compound; space group; system; experiment; method; remark; result
Ni3Al2; P4/mmm, no. 123; +2.25% biaxial strain in (001), no Poisson relaxation; -; PBE; doubtful; maximum spin magnetic moment on a single atom 0.221 μB
Ba2GaFeO4F2; I4/mmm, no. 139; -; -; r2SCAN; -; maximum spin magnetic moment on a single atom 4.074 μB
CdMnS2; Cm, no. 8; -; -; AM05; -; maximum spin magnetic moment on a single atom 4.197 μB
SrMnBi2; I-4m2, no. 119; -; SrMnBi2 (I4/mmm): ordered moment 3.75 μB (single crystal, for Mn, 10 K, single-crystal neutron diffraction); PBEsol; -; maximum spin magnetic moment on a single atom 3.718 μB
GdInN2; R-3m, no. 166; -; -; PBE; -; maximum spin magnetic moment on a single atom 6.754 μB
CoBr2; -; 2D sheet; -; HSE06; -; maximum spin magnetic moment on a single atom 2.621 μB
BiFeO3; R3c, no. 161; -; ordered moment 3.9 μB (for Fe, give or take 0.2, including the spin that spreads onto neighbouring oxygen, at 5 K, by inelastic neutron scattering, on a single crystal); r2SCAN; not the ground state; maximum spin magnetic moment on a single atom 3.862 μB
Cd2MnTe3; Cm, no. 8; uniaxially strained by +3% along [010]; -; PBEsol; -; "maximum spin magnetic moment on a single atom 4.025 μB; energy relative to the unstrained structure 3.401 meV atom⁻¹; uniaxial stress (tension positive) 1.163 GPa"
MnZnS2; Cm; +1% biaxial strain in the (001) plane; -; HSE06; -; maximum spin magnetic moment on a single atom 4.221 μB
Mg2TiMnO6; P4/mmm, no. 123; -; -; LDA; not the ground state; maximum spin magnetic moment on a single atom 2.464 μB
Li2MnSiO4; Fmm2, no. 42; -; -; PBEsol; -; maximum spin magnetic moment on a single atom 4.336 μB
Ba4CoNbO8; Cmmm, no. 65; -; -; PBE+U; -; maximum spin magnetic moment on a single atom 3.060 μB